Simulation summary

With GGA-PBEsol, we obtain for a slab model of the (110) surface of iron monoaluminide (thickness ≈ 8 Å, Ti substituted for the outermost Al) a net spin moment of 0.26 μB per atom.
Calculations on K4MgNi3F12 (Im-3m, No. 229) with GGA-PBEsol (remark: not the ground state) yield a net spin moment of 0.30 μB per atom.
With GGA-PBEsol, we obtain for TiNbO4 (I-4m2, No. 119) a net spin moment of 0.10 μB per atom.
With DFT-LDA, we obtain for a (111) film of Ni (about 10 Å thick, with Ag for the outermost Ni) a net spin moment of 0.32 μB per atom.
Calculations on HfMoZrTiO8 (P2, No. 3) with GGA-PBEsol yield a net spin moment of 0.16 μB per atom.
With DFT-LDA, we obtain for the (010) Mn3S2Se surface (Immm, No. 71) (t_film = 9.8 Å) a net spin moment of 1.80 μB per atom.
With GGA-PBEsol, we obtain for the (100) CoFe surface (Cmmm, No. 65) (t_film = 4.2 Å) a net spin moment of 2.29 μB per atom.
With GGA-PBEsol, we obtain for VCoPd3Ni3 (P-4m2, No. 115) a net spin moment of 0.40 μB per atom.
Calculations on the (010) Ca3MnO4 surface (C2/m, No. 12) (t_film = 5.0 Å) with GGA-PBEsol yield a net spin moment of 0.55 μB per atom.
With GGA-PBEsol, we obtain for the (100) Pt2Ni3 surface (C2/m, No. 12) (t_film = 7.5 Å) a net spin moment of 0.62 μB per atom.
With AM05+U, we obtain for VNbO4 (Pmn2_1, No. 31) a net spin moment of 0.31 μB per atom.
Calculations on RhCo (P-6m2, No. 187) with GGA-PBEsol yield a net spin moment of 1.18 μB per atom.
With WC, we obtain for bcc iron (Im-3m, No. 229) a net spin moment of 2.16 μB per atom. Measurements on Fe (Im-3m) find a saturation moment per atom of 2.22 μB (magnetization).
With GGA-PBE, we obtain for GdEuO2 (R3m) a net spin moment of 3.62 μB per atom.
With DFT-LDA, we obtain for alpha-TiCl3 (R-3) a net spin moment of 0.25 μB per atom.
Calculations on L12 FeNi3 (Pm-3m, No. 221) with r²SCAN yield a net spin moment of 1.30 μB per atom. As measured, it has a saturation moment per atom of 1.2 μB (Cu3Au type, ordered, approximate).
Calculations on diiron boride (I4/mcm, No. 140) with r²SCAN yield a net spin moment of 1.48 μB per atom. Experimentally, Fe2B (I4/mcm) has a saturation moment per atom of 1.28 μB (Al2Cu type, bulk magnetic measurements).
Calculations on a slab model of the (010) surface of HfVO4 (~13 Å thick ({110} of the parent tetragonal lattice), outermost O replaced by S) with HSE yield a net spin moment of 0.17 μB per atom.
Calculations on the (111) L12 Pt3Mn surface (t_film = 9.1 Å) with WC yield a net spin moment of 1.10 μB per atom.
Calculations on the (0001) surface of FeCo2 (P-3m1) (12.3 Å film) with GGA-PBE yield a net spin moment of 2.00 μB per atom.
With DFT-LDA, we obtain for FePtNi2 (Pmmm) a net spin moment of 1.06 μB per atom.
Calculations on Li2VAlO4 (Pmmn, No. 59) with r2SCAN+D3(BJ) yield a net spin moment of 0.25 μB per atom.
With GGA-PBEsol, we obtain for Fe3Ni (Fm-3m, No. 225) a net spin moment of 2.11 μB per atom.
With GGA-PBE, we obtain for the (100) VCoCu surface (I4mm, No. 107) (t_film = 6.0 Å) a net spin moment of 0.36 μB per atom.
With r²SCAN, we obtain for the (11-20) MgMnMo2N4 surface (P-3m1, No. 164) (t_film = 5.7 Å) a net spin moment of 0.34 μB per atom.
Calculations on the (110) quaternary Heusler VFeCoAl surface (F-43m, No. 216) (t_film = 8.0 Å) with AM05 yield a net spin moment of 0.02 μB per atom.
With rVV10, we obtain for Co2FeAl (P4/mmm, No. 123) a net spin moment of 1.27 μB per atom. When Co2FeAl (L2_1, Fm-3m) is measured, the saturation moment per atom is 1.32 μB (4 K).
With r2SCAN+rVV10, we obtain for a 2D slab of GeCr2SiTe6 (R3, No. 146) (4 layers thick) a net spin moment of 0.60 μB per atom.
With GGA-PBE, we obtain for the (010) MnFeCo2 surface (Imm2, No. 44) (t_film = 8.0 Å) a net spin moment of 2.31 μB per atom.
With r2SCAN+rVV10, we obtain for Mn2Nb2O7 (C2/m, No. 12) (remark: not the ground state) a net spin moment of 0.91 μB per atom.
With r2SCAN+rVV10, we obtain for Cd2Al3CrS8 (R-3m, No. 166) a net spin moment of 0.21 μB per atom.
Calculations on TiHfZrNbO8 (Pmmm) with GGA-PBEsol yield a net spin moment of 0.03 μB per atom.